HSE06 predicts that magnesium orthostannate (Mg2SnO4) [Cmc21] has a calculated minimum vertical band gap of 4.468 eV.
In experiments on TaSe2 (P63/mmc) at ambient pressure, the volume is 21.75 Å³/atom (diffraction). optB88-vdW gives TaSe2 [R3m] (at 6 GPa) an atomic volume of 20.7 Å^3/atom.